First-principles data

We ran GGA-PBEsol on Rb2TiCl4Br2 (I4/m) (on the lattice of Rb2ZrCl4Br2) (remark: without LO-TO splitting) and found that its highest optical phonon frequency at Γ is 331 cm-1. We ran r2SCAN+D3(BJ) on NO2 (P-1) (remark: without LO-TO splitting) and found that its highest optical phonon frequency at Γ is 1764 cm-1. Measurements on NO2 (Im-3) find a highest zone-centre phonon of 1724 cm⁻¹ (Raman). We ran r2SCAN meta-GGA on α-HgS (remark: without LO-TO splitting) and found that its highest optical phonon frequency at Γ is 346 cm-1. When HgS (P3221) is measured, the highest zone-centre phonon is 342 cm⁻¹ (Raman and infrared spectroscopy). When 2H-SiGe (P = 2 GPa) is calculated with r2SCAN meta-GGA (remark: without LO-TO splitting), the highest optical phonon frequency at Γ is 422 cm-1. Experimentally, Si0.5Ge0.5 (diamond-type random alloy, Fd-3m) has a highest zone-centre phonon of 490 cm⁻¹ (film, 300 K, Raman scattering). When CuCaTeF (P4/nmm) is calculated with r2SCAN meta-GGA (remark: without LO-TO splitting), the highest optical phonon frequency at Γ is 289 cm-1. When Lu2TeS (R3m) is calculated with PET-MAD-S 1.6 (machine-learned potential) (remark: without LO-TO splitting), the highest optical phonon frequency at Γ is 293 cm-1. When TiHfSi2S8 (I-4m2) (uniaxially strained by -2.25% along [100], zero transverse strain) is calculated with GGA-PBEsol (remark: without LO-TO splitting), the highest optical phonon frequency at Γ is 615 cm-1. We ran PET-OMAD-S+D3(BJ) (machine-learned potential) on the zirconium telluride ZrTe (P4/nmm) ((001) biaxial strain, ε = +2.4%) (remark: without LO-TO splitting) and found that its highest optical phonon frequency at Γ is 189 cm-1. When SrAg5 (F-43m) (at 1.5 GPa) is calculated with GGA-PBEsol (remark: without LO-TO splitting), the highest optical phonon frequency at Γ is 239 cm-1. When ZrPt3S8 (P-3m1) is calculated with BEEF-vdW (remark: doubtful: it relaxed to a cell whose proportions differ from the given one's by over 8%; without LO-TO splitting), the highest optical phonon frequency at Γ is 327 cm-1. We ran HSE12 on hexagonal Co2Ge (P63/mmc) (remark: without LO-TO splitting) and found that its highest optical phonon frequency at Γ is 310 cm-1. We ran MACE-MPA-0 (machine-learned potential) on the rubidium bismuth indium iodide RbBiIn2I6 (R3) (remark: without LO-TO splitting) and found that its highest optical phonon frequency at Γ is 103 cm-1. We ran GGA-PBEsol on SnHgCu2STe3 (Cm) (P = 4.5 GPa) (remark: without LO-TO splitting) and found that its highest optical phonon frequency at Γ is 327 cm-1. When the Ta-Pd compound Ta3Pd2 (I4/mmm) ((001) biaxial strain, ε = +2%) is calculated with EAM (force field) (remark: without LO-TO splitting), the highest optical phonon frequency at Γ is 154 cm-1. We ran HSE06 hybrid DFT on the strontium lanthanum tantalum oxide Sr2LaTaO6 (R-3) (remark: without LO-TO splitting) and found that its highest optical phonon frequency at Γ is 787 cm-1. We ran GGA-PBEsol on the Zr-Ir-Cu compound ZrIrCu (Cmcm) (P = 5 GPa) (remark: without LO-TO splitting) and found that its highest optical phonon frequency at Γ is 250 cm-1. When Zn3Cd2SSe4 (R3m) is calculated with Stillinger-Weber (force field) (remark: without LO-TO splitting), the highest optical phonon frequency at Γ is 423 cm-1. When In4PSb3 (R3m) is calculated with HSE06 hybrid DFT (remark: without LO-TO splitting), the highest optical phonon frequency at Γ is 304 cm-1. When InB2AsSb2 (P3m1) is calculated with HSE06 hybrid DFT (remark: without LO-TO splitting), the highest optical phonon frequency at Γ is 640 cm-1. We ran HSE06 hybrid DFT on cubic FeBaO3 ((111) biaxial strain, ε = +2.4%) (remark: without LO-TO splitting) and found that its highest optical phonon frequency at Γ is 433 cm-1. We ran r2SCAN+D3(BJ) on the tungsten molybdenum sulfide W2MoS6 (Cm) (remark: without LO-TO splitting) and found that its highest optical phonon frequency at Γ is 456 cm-1. When the La-Cu-Au compound LaCu2Au (P4/mmm) (at the lattice parameters of LaPd2Au) is calculated with HSE06 hybrid DFT (remark: without LO-TO splitting), the highest optical phonon frequency at Γ is 162 cm-1. We ran r2SCAN meta-GGA on the rubidium cesium iridium chloride Rb2CsIrCl6 (I4/m) (remark: without LO-TO splitting) and found that its highest optical phonon frequency at Γ is 328 cm-1. We ran GGA-PBEsol on the Pd-Pt-Zn compound PdPt3Zn4 (P4/mmm) (remark: without LO-TO splitting) and found that its highest optical phonon frequency at Γ is 221 cm-1.